Simulation summary

wurtzite InP (P63mc); r2SCAN+D3(BJ); theoretical bandgap energy: 1.2 eV [experiment: InP (P63mc): band gap = 1.42 eV (nanostructure, 300 K, photoluminescence)]
SnGeSi4N8 (Pm), +1.2% uniaxial strain along [100]; HSE06@PBE; theoretical bandgap energy: 4.0 eV
Au2PbPSb (No. 38), same cell size and shape as Au2GePSb; DFT (r2SCAN); theoretical bandgap energy: 0.0 eV
MgZnO2 (No. 31), uniaxial strain ∥ [001]: -1.6%; DFT (PBEsol); theoretical bandgap energy: 1.8 eV [experiment: MgZnO2 (alloy, P63mc): band gap = 4.5 eV (film)]
Zn3As2S2Cl8 (C2/m), at 1 GPa; DFT (PBEsol); theoretical bandgap energy: 2.4 eV
TiVO4 (No. 30), (100) biaxial strain, ε = -1.2%; DFT (PBEsol); theoretical bandgap energy: 0.0 eV
graphane (CH) (No. 164), [11-20], [1-100] shear strain component = +3%; GW (G0W0 from PBE); theoretical bandgap energy: 5.6 eV
Mg2GeZnO4 (No. 160); LAK; theoretical bandgap energy: 2.1 eV
GaAlNAs (No. 156), uniaxial strain ∥ [11-20]: +2.4%; RPBE; theoretical bandgap energy: 0.0 eV
HfO2 (No. 164), [11-20], [0001] shear strain component = +3.6%; DFT-LDA; theoretical bandgap energy: 4.4 eV [experiment: unstrained HfO2 (phase not stated): band gap = 6.07 eV]
HfNiGe (F-43m); GW (G0W0 from PBE); theoretical bandgap energy: 1.2 eV
W7Mo (P-4m2), +1% uniaxial strain along [110]; DFT (PBEsol); theoretical bandgap energy: 0.0 eV
Ti2CdSi (No. 74); DFT (PBE); theoretical bandgap energy: 0.0 eV
Ta2O5 (No. 12), C2/m before relaxation; DFT (PBEsol); theoretical bandgap energy: 3.1 eV [experiment: Ta2O5 (phase not stated): band gap = 3.9 eV]
h-BN (No. 194); rev-vdW-DF2; theoretical bandgap energy: 3.5 eV [experiment: band gap = 6.4 eV (hexagonal, approximate)]
WMoSe2Te2 (No. 187), uniaxial strain ∥ [1-100]: +2.25%; optB88-vdW; theoretical bandgap energy: 0.5 eV
GaAlAs2 (No. 8); HSE06@PBE; theoretical bandgap energy: 1.6 eV
willemite-II Si3N4, under an applied pressure of 12 GPa; PBE0@PBE; theoretical bandgap energy: 6.3 eV [experiment: Si3N4 (amorphous) at ambient pressure: band gap = 5.0 eV (approximate value)]
Ga2AlN3 (P3m1); DFT (PBE); theoretical bandgap energy: 2.2 eV [experiment: Ga2AlN3 (alloy, P63mc): band gap = 4.09 eV (film, photoluminescence peak)]
Pb2TiSnO6 (P4/mmm); hybrid DFT (HSE06); theoretical bandgap energy: 3.1 eV
InGa3Se4 (P3m1); DFT (r2SCAN); theoretical bandgap energy: 1.1 eV
Bi3SbSe3Te3 (No. 6); DFT-LDA; theoretical bandgap energy: 0.2 eV
Pb2HfTiO6 (No. 99), (001) biaxial strain, ε = +3%; hybrid DFT (HSE06); theoretical bandgap energy: 3.7 eV
Te5Se7 (No. 1), (001) biaxial strain, ε = +1%; DFT (PBE); theoretical bandgap energy: 0.0 eV
SrCaFe2O4 (No. 139); DFT (PBE); theoretical bandgap energy: 0.0 eV
Mo2GaC MAX phase (No. 194), (0001) biaxial strain, ε = +1.2%; LDA (VWN); theoretical bandgap energy: 0.0 eV [experiment: unstrained Mo2GaC (MAX phase, P63/mmc): band gap = 0 eV (a metal, no gap)]
TiSiO4 (No. 3), [100], [001] shear strain component = +4.5%; B3LYP; theoretical bandgap energy: 6.0 eV
CuAsTe (No. 62); DFT (r2SCAN); theoretical bandgap energy: 0.0 eV
NiO8Cl2, nanosheet, strained +1% along both in-plane axes; hybrid DFT (HSE06); theoretical bandgap energy: 5.5 eV
Bi2Te2Se, sheet; DFT (PBE); theoretical bandgap energy: 0.9 eV
rock-salt CaSe (Fm-3m); PW91; theoretical bandgap energy: 2.1 eV [experiment: band gap = 3.85 eV]
GeSi2 (No. 12), uniaxial strain ∥ [100]: +2.4%; GW (G0W0 from PBE); theoretical bandgap energy: 0.8 eV